Calculated properties

Q: What does rev-vdW-DF2 give for Bi2Se (P-3m1, no. 164)?
A: The enthalpy of formation is -0.2 eV per atom.

Q: What does r2SCAN+rVV10 give for Ge3TeSe2 (P3m1, no. 156)?
A: The enthalpy of formation is -0.1 eV per atom.

Q: What does r2SCAN+rVV10 give for As3TeSe6 (P21/m, no. 11)?
A: The enthalpy of formation is 0.0 eV per atom.

Task: estimate the r2SCAN+rVV10 result for the (11-1) surface of realgar (As4S4).
Answer: surface energy γ 0.2 J m⁻²

Q: What does a hydrogen-like model (on r2SCAN+rVV10's band mass) give for Ag in an interstitial position in HgCd2Te3 (Cc, no. 9) (remark: a hydrogen-like estimate)?
A: The donor ionization energy ΔED from the conduction band edge is 0.01 eV and the depth ΔE of the deepest defect level from the closer of Ec and Ev is 0.01 eV.

Q: What does r2SCAN give for the (110) surface of Co2ZnGe (Fm-3m)?
A: The hydrogen adsorption energy calculated with the r²SCAN functional is -0.72 eV, the sulfur adsorption energy calculated with the r²SCAN functional is -1.85 eV and the r2SCAN adsorption energy of H relative to that of S is 1.13 eV.

Q: What does PBEsol give for Ag2HgSiSe4 (I-42m, no. 121)?
A: The mean atomic volume is 25 Å3/atom.

Q: What does r2SCAN, against HSE06's band edges give for Pb replacing Tm in Tm2S3 (P21/m, no. 11) (remark: 4f levels left out)?
A: The acceptor level above the VBM is 0.75 eV and the depth ΔE of the deepest defect level from the closer of Ec and Ev is 0.75 eV.

Task: estimate the r2SCAN result for the (01-12) surface of Sc3SbTe2 (R-3m) (remark: on (01−12), next to Sc).
Answer: DFT-r2SCAN reaction barrier for H2 dissociation starting from the free molecule and clean surface 0.026 eV, Ea(H2* dissociation, r2SCAN) 0.24 eV, transition-state energy ETS for dissociative adsorption of H2 (r²SCAN) 0.03 eV and final-state energy for H2 dissociation onto adjacent sites (r2SCAN) -0.33 eV

Task: estimate the r2SCAN result for Sc5Ge3N (P63/mcm, no. 193).
Answer: mass density 4.79 g/cc, E_hull (compound itself excluded from the hull) 1 meV per atom, atomisation energy per atom 5.26 eV per atom and electronic density of states at the Fermi level N(EF) 0.19 per eV per atom

Q: What does r2SCAN+rVV10 give for SbSiTe3 (R-3)?
A: The calculated energy band gap is 0.7 eV.
Measurements on it find a band gap of 0.6 eV (powder, optical absorption edge).

Q: What does G0W0@r2SCAN (with r2SCAN's spin-orbit coupling added) give for ordered Mg0.25Cd0.25Zn0.5Te (I-42m, no. 121)?
A: The calculated lowest direct energy gap at the G0W0 level including spin–orbit interaction is 2.36 eV and the calculated ΔEg (direct minus fundamental, SOC-corrected G0W0) is 0.00 eV.

Task: estimate the r2SCAN result for KScSe2 (R-3m).
Answer: shear modulus μ 29 GPa and elastic modulus (E) 71 GPa

Q: What does r2SCAN give for FeCo3Ni3 (R3, no. 146)?
A: The bulk modulus K is 215 GPa.

Q: What does band alignment (HSE06, as a correction to r2SCAN) give for a (110)-oriented Nd3FeO6 surface (Cmc21, no. 36) (remark: 4f levels left out)?
A: The HSE06 conduction band offset relative to InP is 2.91 eV, the HSE06 valence band offset (hole barrier) from InP is 0.01 eV and the limiting band-offset barrier for carriers from InP at the most stable face (HSE06) is 0.01 eV.

Q: What does r2SCAN+rVV10 give for a (011)-oriented SbTe5 surface (P2/m, no. 10) (remark: perhaps lowered by a distortion)?
A: The surface energy γ is 0.3 J m⁻².